DFT results

ScHfRu2 [Immm] by DFT-PBEsol => V/N 16 A^3/atom
Hg3GaNi2Co2 [#69] by DFT (r2SCAN) => calculated density 12.81 g cm⁻³, ⟨dNN⟩ 2.670 Å, a-axis length 6.243 Å, unit-cell parameter b 8.664 Å, cell length c 8.695 Å, mean Ga–neighbor distance (8 nearest neighbors) 2.673 Å
Ga2Se2Te [#166], under biaxial strain of -0.5% in the (0001) plane by rVV10 => V/N 25 A^3/atom [experimental value: unstrained Ga2Se2Te (I41md): volume = 28.26 Å³/atom (diffraction)]
GaIn2RuMg2 [#12] by OFR2 (remark: doubtful: the cell and its end members may not have kept one structure) => alloy formation enthalpy from the R-3m parent compounds Mg2RuGa3 and Mg2RuIn3 19.50 meV per atom
Al4AsP3 [#156] by DFT-PBEsol => polycrystalline transverse sound velocity 3.950 km s⁻¹, Debye temperature from elastic constants 474.7 K
Ru4Sr2Si2AsP [#38], ε_[010] = -1%, uniaxial by r2SCAN+D3(BJ) => V/N 18 A^3/atom
FeLaGe [#109] by DFT-PBEsol (remark: not the ground state) => bulk modulus K 83 GPa
Ga7P3N2Sb2 [#160] by DFT-PBEsol => computed band gap Eg 0.0 eV